Calculated properties

CaMg2Bi2 (P-3m1), -0.75% biaxial strain in the (0001) plane / DFT (LDA) / average volume per atom 28 Å3/atom; vs observed: unstrained CaMg2Bi2 (P-3m1): volume = 29.76 Å³/atom (diffraction)
ordered Sc0.5In0.5WN3 (Pm), -2% biaxial strain in the (100) plane / vdW-DF3-opt2 / average volume per atom 14 Å3/atom
PtAg3 (Pm-3m) / EAM (force field) / average volume per atom 16 Å3/atom
LiCu3TiTe4 (P-43m) / PET-MAD-S 1.6 (machine-learned potential) / average volume per atom 25 Å3/atom
CuSbS4 (C2/c) / rVV10 / average volume per atom 26 Å3/atom
WHfVO6 (P2) / MACE-MPA-0 (machine-learned potential) (remark: doubtful: it relaxed to a cell whose proportions differ from the given one's by over 8%) / average volume per atom 23 Å3/atom
ordered Ta0.5Nb0.5Cr2 (F-43m) / MS-B86bl / average volume per atom 14 Å3/atom
ordered Mg0.2Hg0.8Se0.4Te0.6 (R3m) / PBE0 / average volume per atom 33 Å3/atom
rhombohedral praseodymium aluminate / SevenNet-0 (machine-learned potential) / average volume per atom 11 Å3/atom; vs observed: volume = 10.78 Å³/atom (diffraction)
dinickel silicide (Ni2Si) (P-62m) / PET-OMat-S (machine-learned potential) / average volume per atom 11 Å3/atom; vs observed: Ni2Si (P63/mmc): volume = 10.51 Å³/atom (diffraction)
MgTiPtZn (F-43m) / DFT-PBEsol / average volume per atom 15 Å3/atom
KVOBr3Cl (P1) / optPBE-vdW / average volume per atom 27 Å3/atom
Cd2MgCaSe4 (P2/m) / DFT-PBEsol / average volume per atom 23 Å3/atom
LuGa4AlP6 (P3m1) / DFT-PBEsol / average volume per atom 21 Å3/atom
RbAgMgCl4 (I4mm) / DFT (r2SCAN) / average volume per atom 27 Å3/atom
indium nitride (InN) / vdW-DF2 / average volume per atom 17 Å3/atom; vs observed: volume = 15.39 Å³/atom (diffraction)